Calculated properties

orthorhombic Ta$_{2}$W$_{3}$Mo (Cmm2) by PET-OMat-S (machine-learned potential) -> bulk modulus 247 GPa
triclinic HfZr$_{2}$Si$_{3}$N$_{8}$ (P1) by PET-OMAD-S (machine-learned potential) -> bulk modulus 150 GPa
orthorhombic CsLaZnTe$_{3}$ (Cmcm) by PET-MAD-S 1.6 (machine-learned potential) -> bulk modulus 17 GPa
Nb2Cr2CN (P4mm) by DFT (PBEsol) -> bulk modulus 299 GPa
TaNb2N3 (R32) by MACE-MPA-0 (machine-learned potential) -> bulk modulus 407 GPa
CdZnO2 (P-4m2) by DFT (PBE) -> bulk modulus 109 GPa
Y2Sc2InN5 (I4/mmm) by DFT (PBEsol) -> bulk modulus 183 GPa
TaSiC2 (P63mc) by MACE-MPA-0 (machine-learned potential) -> bulk modulus 163 GPa
Ga2S3 (R-3c) by DFT (PBE) -> bulk modulus 84 GPa [experiment: Ga2S3 (Cc): bulk modulus 49 GPa (powder, high-pressure X-ray diffraction data of Lai et al.)]
cubic Nb$_{6}$PtAu (Pm$\bar{3}$) by PET-OMAD-S (machine-learned potential) -> bulk modulus 188 GPa
Na3In2CoO6 (C2/m) by PET-OMat-S (machine-learned potential) -> bulk modulus 90 GPa
orthorhombic NiZnAs$_{2}$Te$_{2}$ (Pmn2$_{1}$) by DFT (PBEsol) -> bulk modulus 54 GPa